Calculated properties

| crystal | symmetry | case | experiment | functional | result |
|---|---|---|---|---|---|
| RbNaClI | P4mm | - | - | PET-OMat-S (machine-learned potential) | average volume per atom 39 Å³ per atom |
| delafossite PdCoO2 | R-3m | (11-20) surface, 8.4 Å film | PdCoO2 (R-3m): work function = 7.8 eV (single crystal, (0001) face, scanning tunnelling microscopy) | PBEsol | E_vac − EF 4.7 eV |